Formula	Space group	Case	Theory	Cell volume per atom [Å^3/atom]	expt.
BaRh2Sn	P6_3/mmc	-1% biaxial strain in the (10-10) plane	PET-MAD-S 1.6 (machine-learned potential)	25	-
ordered In0.6Al0.4As0.2Sb0.8	Imm2	-	DFT-PBEsol	31	-
Zr6GeBi2	P-62m	P-62m order with 42% unlike pairs	DFT-PBEsol	22	-
HfPt2S2Se4	Cm	-	DFT (LDA)	20	-
Li3AsSSe3	Amm2	Cm order with 42% unlike pairs	DFT-r2SCAN	23	-
Cu3AsTe4	I-42m	-	PET-OMat-S (machine-learned potential)	27	-
AgIr2Cu21	P2/m	-	PET-OMat-S (machine-learned potential)	12	-
ordered Ba0.8Ca0.2O	I4/m	-	DFT-PBEsol	19	-
Fe2TiO4	Fd-3m	-	DFT-r2SCAN	11	volume = 11.14 Å³/atom (diffraction)
FeSi-type CrGe	-	-0.75% uniaxial strain along [111]	SevenNet-l3i5 (machine-learned potential)	14	-
HfMgTi2As2	I4mm	-	DFT-r2SCAN	18	-
ordered Sc3Sn0.5Ge0.5Te2	C2/m	-	SevenNet-l3i5 (machine-learned potential)	26	-
UAg2	Cmcm	-	DFT-HSE06	24	-
Ti4Mn3Ru	Pmmm	-1.6% biaxial strain in the (001) plane	DFT-PBEsol	13	-
Ag3GeS4	Pmn2_1	-	DFT-PBEsol	22	-
ordered NiSe1.5S0.5	C2/m	+0.75% biaxial strain in the (010) plane	r²SCAN+D3(BJ)	17	-
Ta4Mo3Ir	Pmmm	-	DFT-HSE06	16	-
ordered Mg0.25Cd0.5Hg0.25S	I-42m	-	DFT (LDA)	23	-
TaSiP	P4/nmm	-	HSE12s	15	-
TaNO	C2/m	-0.8% biaxial strain in the (100) plane	DFT-r2SCAN	13	unstrained TaNO (C2/m): volume = 13.51 Å³/atom (diffraction)
Si2CO6	C222	-	MACE-MPA-0 (machine-learned potential)	12	-
Ag2HgSnSSe3	Cm	-	PET-OMAD-S (machine-learned potential)	26	-
B13N2	R-3m	-	DFT-r2SCAN	7	volume = 7.00 Å³/atom (297 K, diffraction)
LuZn2Ga	Cmcm	-	DFT-r2SCAN	17	-